Simulation summary

compound, space group, case, functional, remark, formation energy from the elements [eV per atom], experimental value
monoclinic Ni3Ta, -, -, r²SCAN, -, -0.34, -
SiP2O7 (silicon pyrophosphate), "Pa-3, #205", -, r²SCAN+D4, -, -2.51, -
Rh2TiSn, I4/mmm, -, vdW-DF-cx, -, -0.75, -
tetragonal KO2, I4/mmm, -, r²SCANh, -, -0.93, "formation enthalpy -284.5 kJ/mol (tetragonal, 298 K)"
La-Ni compound LaNi, "Cmcm, #63", -, "PET-OMat (a learned potential that was trained on PBE), at its own relaxed structure and not DFT's", -, -0.32, "formation enthalpy -49.6 kJ/mol (298 K, high temperature calorimetry)"
YAu2, I4/mmm, -, "PET-MAD (a learned potential that was trained on r²SCAN), at its own relaxed structure and not DFT's", -, -0.91, formation enthalpy -253.8 kJ/mol (high-temperature direct synthesis calorimetry)
Ag2NbS8P2, "Pnma, #62", -, vdW-DF2, -, -0.42, -
cubic yttrium oxide, -, -, r²SCANh, -, -3.89, formation enthalpy -1906.7 kJ/mol
Ga4Pb4GeS12, "P-421c, #114", -, OFR2, -, -0.66, -
RbFeMo2O8, P-3m1, -, revPBE+D3, D3 may have made this false, -1.78, -
VNa3B6O13, "P212121, #19", -, rev-vdW-DF2, -, -2.48, -
rock-salt samarium monotelluride, "Fm-3m, #225", 4f electrons treated as valence, r²SCAN+U, -, -2.00, -